When SnPbSi2Ge4 (space group P3m1) (1:1 superlattice) is calculated with PBEsol, the volume is 25.5 Å³/atom.

When AgCuSn (space group I4/mmm) is calculated with r²SCAN, the volume is 18.4 Å³/atom.

We ran PBEsol on LiAgF2 (space group P63/mmc) and found that its volume is 10.7 Å³/atom.

When MoWN2 (space group P3m1) (2 + 2 superlattice) is calculated with PET-OMat-S (machine-learned potential), the volume is 10.2 Å³/atom.

We ran PET-OMat-S (machine-learned potential) on Ag and found that its volume is 17.9 Å³/atom. Measurements on it find a volume of 16.87 Å³/atom (diffraction).

We ran PET-OMat-S (machine-learned potential) on Ti4Ta2AlCrC4 (space group P-6m2) (1 + 1 superlattice) and found that its volume is 12.8 Å³/atom.

We ran SevenNet-l3i5 (machine-learned potential) on ScInGa2O6 (space group R3) (2 + 2 superlattice) and found that its volume is 11.3 Å³/atom.

When Ga3SbAs2 (space group P3m1) is calculated with PET-OMAD-S (machine-learned potential), the volume is 24.6 Å³/atom.

When W4GeSi7 (space group Imm2) is calculated with r²SCAN, the volume is 13.6 Å³/atom.

We ran SevenNet-0 (machine-learned potential) on Hg2Zn2SeSTe2 (space group P3m1) (1:1 superlattice) and found that its volume is 29.3 Å³/atom.

We ran SevenNet-l3i5 (machine-learned potential) on anatase TiO2 and found that its volume is 11.7 Å³/atom. In experiments on TiO2 (I41/amd), the volume is 11.17 Å³/atom (diffraction).

We ran PBEsol on Fe2SiP (space group Pmc2_1) and found that its volume is 11.0 Å³/atom.